Calculated properties

At the GFN1-xTB (tight binding) level, ordered InP0.4As0.6 [R3m] shows an atomic volume of 27.4 Å³/atom.

According to DFT (PBE), Pb3Ge13 [P3m1] has an atomic volume of 27.3 Å³/atom.

According to DFT (PBE), PbGa2H2 [P-3m1] has an atomic volume of 16.1 Å³/atom.

According to PET-OMAD-S+D3(BJ) (machine-learned potential), rhombohedral Bi2Te3 [R-3m] has an atomic volume of 31.5 Å³/atom. In experiments on Bi2Te3 (R-3m), the volume is 33.95 Å³/atom (diffraction).

At the EAM (force field) level, CsCl-type MgAg (16 GPa) shows an atomic volume of 16.9 Å³/atom. In experiments on MgAg (Pm-3m) at ambient pressure, the volume is 16.85 Å³/atom (diffraction).

According to PBE+D3, demicheleite-(Br) (BiSBr) (biaxially strained by -3% in the (100) plane) has an atomic volume of 26.9 Å³/atom. As measured, unstrained BiSBr (Pnma) has a volume of 26.00 Å³/atom (diffraction).

At the DFT (PBEsol) level, MgSnO2 [Pmc21] shows an atomic volume of 16.9 Å³/atom.

According to MACE-MPA-0 (machine-learned potential), Ta6NbC7 [R-3m] (12 GPa) has an atomic volume of 10.9 Å³/atom.

According to PET-MAD-S 1.6 (machine-learned potential), IrCu2Al3 [Fmm2] (3 GPa) has an atomic volume of 13.4 Å³/atom.

According to rev-vdW-DF2, SrGa2 [P6/mmm] (-4.5% [1-100] uniaxial strain) has an atomic volume of 24.8 Å³/atom.

At the DFT (PBE) level, In3GaPSb3 [Pmm2] shows an atomic volume of 32.2 Å³/atom.

At the MACE-MPA-0+D3(BJ) (machine-learned potential) level, KLaTi2O6 [Amm2] (-2% uniaxial strain along [001]) (remark: doubtful) shows an atomic volume of 11.9 Å³/atom.

At the PET-OMat-S (machine-learned potential) level, Zn2SSe [P3m1] shows an atomic volume of 21.9 Å³/atom.

According to Stillinger-Weber (force field), Cd6SSe5 [P3m1] has an atomic volume of 27.2 Å³/atom.

According to DFT (PBEsol), WNbCSi [R3m] has an atomic volume of 13.4 Å³/atom.

According to MACE-MPA-0 (machine-learned potential), ScAu2NiO4 [P-3m1] (remark: not the ground state) has an atomic volume of 13.2 Å³/atom.

According to PET-OMat-S (machine-learned potential), AlB3N3P [Cm] (-1% [001] uniaxial strain) has an atomic volume of 8.6 Å³/atom.

At the EAM (force field) level, PtFeCo3Ni3 [P4mm] (biaxially strained by -1.5% in the (001) plane) shows an atomic volume of 11.2 Å³/atom.

At the MACE-MPA-0 (machine-learned potential) level, K3CO3F [R-3c] (biaxially strained by +2% in the (10-10) plane) shows an atomic volume of 17.5 Å³/atom. Experiment gives unstrained K3CO3F (R-3c) a volume of 16.27 Å³/atom (diffraction).

According to DFT (PBEsol), InGaAlAs3 [Pmm2] (+0.75% [001] uniaxial strain) has an atomic volume of 24.6 Å³/atom.

At the DFT (PBE) level, GeFe2O4 [Fd-3m] (-1.6% [111] uniaxial strain) shows an atomic volume of 10.7 Å³/atom. When unstrained GeFe2O4 (Fd-3m) is measured, the volume is 10.63 Å³/atom (diffraction).

According to r2SCAN meta-GGA, Mg2Pb2SeTe3 [Fmm2] has an atomic volume of 38.1 Å³/atom.

According to DFT-LDA, Ga7P2As5 [R3m] has an atomic volume of 21.5 Å³/atom.

According to PET-OMat-S+D3(BJ) (machine-learned potential), spinel MgRh2O4 [Fd-3m] has an atomic volume of 11.2 Å³/atom. Experimentally, MgRh2O4 (Fd-3m) has a volume of 11.08 Å³/atom (diffraction).

At the DFT (PBEsol) level, ordered Ta0.5Nb0.5C [Cm] shows an atomic volume of 11.0 Å³/atom.

According to DFT (PBEsol), PCoO3 [P4mm] (5 GPa) has an atomic volume of 9.7 Å³/atom.

At the DFT (PBEsol) level, PbSi3C3Sn [P3m1] shows an atomic volume of 15.8 Å³/atom.

At the DFT (PBEsol) level, HfZrSnSiS8 [Pmmm] shows an atomic volume of 21.3 Å³/atom.

According to CHGNet 0.3.0 (machine-learned potential), ordered Mg0.5Cd0.5Se [R3m] (4.5 GPa) has an atomic volume of 26.1 Å³/atom.

At the rigid-ion Morse (force field) level, Zr2GeSiO8 [Cmm2] shows an atomic volume of 10.8 Å³/atom.

At the DFT (PBEsol) level, ordered Ge0.5Si2.5N4 [I-4] shows an atomic volume of 9.9 Å³/atom.

According to MACE-MPA-0 (machine-learned potential), ReRu [Pm-3m] has an atomic volume of 14.8 Å³/atom.